Simulation summary

Hf4Ir3Cu (space group Pmm2), neutral Ir vacancy (site 1 of 3), 32-atom cell, from the pure elements | PBEsol | formation energy 2.65 eV
Ba2Cd2SeS3O16 (space group P1, No. 1) | r²SCAN | alloy formation enthalpy from the R-3 parent compounds BaCdS2O8 and BaCdSe2O8 2.060 meV atom⁻¹
scheelite-type SrMoO4 | HSE06 | volume 14.8 Å3/atom; vs measured: volume 14.64 Å³/atom (298 K, diffraction)
KGaH2 (space group Cmcm, No. 63) | r2SCAN+D3(BJ)-ATM+SOC | electron effective mass 0.14 m₀